## NaO3Cl in P21/m
GGA-PBEsol results
remark: without LO-TO splitting
highest Γ-point phonon frequency: 957 1/cm
lab value: NaO3Cl (P213): highest zone-centre phonon 984 cm⁻¹ (Raman)

## orthorhombic ordered Ga0.5Al0.5As0.5Sb0.5 in Pmm2, No. 25
r²SCAN results
remark: without LO-TO splitting
highest Γ-point phonon frequency: 349 1/cm

## tetragonal ordered Mg0.5Cd0.5Te in P-4m2, No. 115
PET-MAD-S 1.6 (machine-learned potential) results
remark: without LO-TO splitting
highest Γ-point phonon frequency: 255 1/cm

## rhombohedral ordered Cd0.2Mg0.8S in R3m, No. 160
PET-OMAD-S (machine-learned potential) results
remark: without LO-TO splitting
highest Γ-point phonon frequency: 397 1/cm